{"formula": "sodium iron oxide NaFeO2", "sg": "Pna21, No. 33", "xc": "r²SCAN+U", "formation energy [eV/atom]": -1.8, "lab value": "formation enthalpy -698.3 kJ/mol (orthorhombic, 298 K)"}
{"formula": "huebnerite MnWO4", "xc": "r²SCAN+D3, with HSE06's ε∞", "remark": "D3 may have made this false", "static dielectric constant": 15, "lab value": "static permittivity 19.3 (298 K, eps11 component, 5-500 kHz)"}
{"formula": "hcp CrH", "xc": "PBE0", "volume [Å³/atom]": 9}
{"formula": "zircon-type LuPO4", "sg": "I41/amd", "xc": "MS2", "volume [Å³/atom]": 11, "lab value": "volume 11.40 Å³/atom (diffraction)"}
{"formula": "PbFeO(BO3)", "sg": "Pnma", "xc": "rVV10", "spin moment of Fe [μB]": 3.34}
{"formula": "AlB2-type TiB2", "xc": "r²SCAN", "formation energy [eV/atom]": -1.1, "lab value": "formation enthalpy -72 kcal/mol (298 K)"}
{"formula": "KLuW2O8", "sg": "C2/c", "xc": "revPBE+D3", "highest phonon at Γ with LO-TO splitting [cm⁻¹]": 916}
{"formula": "cassiterite (SnO2)", "xc": "BLYP", "elastic constant C33 [GPa]": 353, "elastic constant C44 [GPa]": 80.4, "elastic constant C66 [GPa]": 167, "lab value": "C33 449.6 GPa (single crystal), C44 103.1 GPa (single crystal, 300 K), C66 207.4 GPa (cassiterite (rutile structure), 298 K)"}
{"formula": "half-Heusler GdPdBi", "xc": "DFT-LDA", "computed least direct gap [eV]": 0.18, "lab value": "band gap 0.07 eV (polycrystal, thermal activation of resistivity above room temperature)"}
{"formula": "trigonal Cs3Bi2Br9", "xc": "HSEsol", "formation energy [eV/atom]": -1.4}
{"formula": "rhenium silicide Re4Si7", "sg": "Cm, No. 8", "xc": "B3LYP", "formation energy [eV/atom]": -0.3}
{"formula": "H1 Li1 O1", "sg": "P4/nmm, No. 129", "xc": "r²SCANh", "computed band gap [eV]": 5.8}
{"formula": "hexagonal MnPtGa", "sg": "P63/mmc", "xc": "rVV10", "volume [Å³/atom]": 15, "lab value": "volume 15.08 Å³/atom (diffraction)"}
{"formula": "CaTa4O11", "sg": "P6322", "xc": "r²SCAN0", "volume [Å³/atom]": 13, "lab value": "volume 12.84 Å³/atom (diffraction)"}
{"formula": "α-Ti3AlC2", "xc": "optB86b-vdW", "remark": "without LO-TO splitting", "highest zone-center phonon frequency [cm-1]": 665, "lab value": "highest zone-centre phonon 663 cm⁻¹ (by Raman scattering)"}
{"formula": "B5 Cd1 K3 O10", "sg": "P21/c, No. 14", "xc": "PBE0", "remark": "it relaxed far from the starting structure", "computed band gap [eV]": 6.2}
{"formula": "cubic BAs", "xc": "B3LYP", "lattice constant a [Å]": 4.822, "lab value": "a = 4.777 Å"}
{"formula": "Bi2 O2 Se1", "sg": "I4/mmm, No. 139", "xc": "r²SCAN+D3", "electronic permittivity": 10.9, "lab value": "electronic permittivity 13.3 (single crystal, in the basal plane, infrared reflectivity fit)"}
{"formula": "ulexite (NaCaB5O6(OH)6·5H2O)", "xc": "vdW-DF2", "volume [Å³/atom]": 9, "lab value": "volume 8.61 Å³/atom (diffraction)"}
{"formula": "α-AgGaO2", "sg": "R-3m, No. 166", "xc": "RPBE", "lattice constant a [Å]": 3.070, "lattice constant c [Å]": 18.973, "lab value": "a = 2.989, c = 18.534 Å (3-layer polytype, powder)"}
{"formula": "barium thulium copper oxide BaTm2CuO5", "sg": "Pnma, No. 62", "xc": "revPBE+D3", "remark": "4f moments left out", "spin moment of Cu [μB]": 0.55}
{"formula": "monoclinic B2S3", "xc": "rev-vdW-DF2", "volume [Å³/atom]": 20, "lab value": "volume 20.04 Å³/atom (diffraction)"}
{"formula": "phenacite-type Li2MoO4", "xc": "BEEF-vdW", "lattice constant a [Å]": 14.559, "lattice constant c [Å]": 9.721, "lab value": "a = 14.338, c = 9.588 Å"}
{"formula": "rock salt SrS", "sg": "Fm-3m, No. 225", "xc": "optB88-vdW", "volume [Å³/atom]": 27, "lab value": "volume 27.14 Å³/atom (diffraction)"}